Calculated properties

Within MACE-MPA-0 (machine-learned potential), rhombohedral ordered Ga0.5Al0.5P (space group R3m) (+3% isotropic strain within the (11-20) plane) is found to have an average volume per atom of 22 Å³ per atom.
monoclinic Ga4InAlP4As2 (space group Cm) (+1% isotropic strain within the (100) plane) was studied in MACE-MPA-0 (machine-learned potential), where its E_strain equals 2.284 meV atom⁻¹ and its avg. in-plane stress (+ = tension) equals 1.570 GPa.
double perovskite WZnSr2O6 (space group P2_1/c) was studied in PBEsol (remark: doubtful), where its CBM effective mass equals 1.86 m0.
tetragonal ordered Mg0.5Zn0.5Cl2 (space group P-4m2) (+1% [110] uniaxial strain) was studied in rev-vdW-DF2 (remark: doubtful), where its orientationally averaged effective hole mass (harmonic average) equals 1.689 m0.
Within rev-vdW-DF2, L11 CuNi (under 6 GPa pressure) is found to have a D(EF) of 0.736 states/eV per atom and a ⟨vF⟩ of 4.058 10⁵ m/s.
trigonal Ta2Zn2Mn2O9 (space group P-3c1) was studied in PBE+U, where its unit-cell parameter a equals 5.299 Å and its lattice parameter c equals 14.59 Å.
Within LDA, hexagonal PbC (space group P-6m2) is found to have a formation energy per atom of 2.0 eV/atom.
Experimentally, unstrained LiIO3 (P63) has a band gap of 4.43 eV (experimental indirect gap at room temperature). Within GW (G₀W₀@PBE), LiIO3 (space group P63) (+3% uniaxial strain along [0001]) is found to have a computed energy band gap of 5.1 eV.
Experiment gives Ir2CuS4 (Fd-3m) a volume of 17.05 Å³/atom (295 K, diffraction). Within PET-OMAD-S (machine-learned potential), thiospinel Ir2CuS4 (space group Fd-3m) is found to have an average volume per atom of 17 Å³ per atom.
orthorhombic MoTa (space group Cmmm) (+2.25% isotropic strain within the (100) plane) was studied in EAM (force field) (remark: without LO-TO splitting), where its maximum zone-center phonon frequency (no LO-TO splitting) equals 210 cm-1.
monoclinic Ti2Cu2MnF14 (space group Cm) was studied in PBE+U, where its average volume per atom equals 14 Å³ per atom.
monoclinic NiFe4Mn3 (space group C2/m) was studied in PBE (remark: doubtful), where its density of states N(E) averaged over approximately EF ± 0.2 eV equals 1.180 states/eV per atom, its spin polarization near the Fermi level equals 12.97 % and its maximum site-projected spin moment equals 2.385 Bohr magnetons.
As measured, BiSe (Fm-3m) has a volume of 26.87 Å³/atom (diffraction). nevskite (BiSe) (space group P-3m1) was studied in PET-OMat-S+D3(BJ) (machine-learned potential), where its average volume per atom equals 29 Å³ per atom.
orthorhombic ordered Ba0.5Ca0.5TiO3 (space group Imm2) (+1% isotropic strain within the (001) plane) was studied in PBEsol, where its average volume per atom equals 12 Å³ per atom.
Within GFN1-xTB (tight binding), trigonal ordered Ge0.125Si0.875C (space group P3m1) is found to have an average volume per atom of 11 Å³ per atom.
Within RPBE, monoclinic In3PAsSb (space group Cm) (ε = +3% along [100], all other strain components zero) is found to have a computed energy band gap of 0.0 eV.
Within HSE03, rhombohedral Cr2BiYO6 (space group R3) (+3.6% isotropic strain within the (0001) plane) is found to have a maximum site-projected spin moment of 2.959 Bohr magnetons.
Within revTPSS, rhombohedral TaLi2SbO6 (space group R-3) is found to have a computed energy band gap of 3.2 eV.
Within PBEsol, cubic Ti4Ge3C (space group P-43m) is found to have an average volume per atom of 20 Å³ per atom.
tetragonal Sn2Zr3Ca3C2 (space group P-4m2) (+1% isotropic strain within the (100) plane) was studied in PBEsol, where its average volume per atom equals 21 Å³ per atom.
Within PBE+D3(BJ), LiGaSSe (space group P3m1) (on the lattice of InGaSSe) is found to have a density of states N(E) averaged over approximately EF ± 0.2 eV of 0.256 states/eV per atom.
When TlBiS2 (R-3m) is measured, the volume is 26.59 Å³/atom (295 K, diffraction). Within PW91, TlBiS2 (space group R-3m) is found to have an average volume per atom of 28 Å³ per atom.
A 2D sheet of WSSe was studied in PBE (remark: doubtful), where its electron affinity (EA) equals 3.2 eV.
Ca2TiZrO6 (space group P4/mmm) was studied in mBJ, where its CBM effective mass equals 0.77 m0.
KYZn6P5 (space group I4mm) was studied in SevenNet-0 (machine-learned potential) (remark: without LO-TO splitting), where its maximum zone-center phonon frequency (no LO-TO splitting) equals 307 cm-1.
trigonal ReSSe (space group P-3m1) (+3% equibiaxial strain in (0001), other strain components zero) was studied in r2SCAN+D3(BJ), where its average distance from each atom to its closest neighbor equals 2.428 Å, its minimum distance from S to its nearest neighbors equals 2.377 Å and its maximum first-shell bond length around sulfur equals 2.377 Å.
Within PBEsol, rhombohedral Mo2N (space group R-3m) (+2.25% shear, axes [0001] and [1-100]) is found to have an average distance from each atom to its closest neighbor of 2.117 Å, a minimum distance from N to its nearest neighbors of 2.117 Å and a maximum first-shell bond length around nitrogen of 2.129 Å.
monoclinic ordered Ga0.75Al0.25P0.25As0.75 (space group Cm) (+2.4% isotropic strain within the (010) plane) was studied in r2SCAN, where its unit-cell parameter a equals 13.48 Å, its lattice constant b equals 3.928 Å, its lattice parameter c equals 7.039 Å, its density equals 4.451 g cm⁻³, its average distance from each atom to its closest neighbor equals 2.436 Å and its minimum distance from As to its nearest neighbors equals 2.453 Å.
Ni5Ge2Si3 (space group P4/mmm) was studied in SevenNet-0 (machine-learned potential) (remark: doubtful: it relaxed to a cell whose proportions differ from the given one's by over 8%; without LO-TO splitting), where its maximum zone-center phonon frequency (no LO-TO splitting) equals 331 cm-1.
4H-SnS2 (space group P63mc) was studied in LDA, where its energy relative to the 1T phase equals 0.390 meV atom⁻¹.
Within LDA, Ti4CrN5 (space group I4/m) is found to have a computed energy band gap of 0.0 eV.
Within PET-OMAD-S (machine-learned potential), anti-K2NiF4-type Ca4Sb2O (lattice parameters set to Ca4Bi2O values) is found to have a Voigt–Reuss–Hill shear modulus of 31.90 GPa, a Young's modulus E in the Hill approximation of 77.11 GPa, an elastic stiffness coefficient c11 of 90.80 GPa, an elastic stiffness coefficient c12 of 25.92 GPa, an elastic stiffness coefficient c13 of 21.71 GPa and an elastic stiffness coefficient c33 of 78.23 GPa.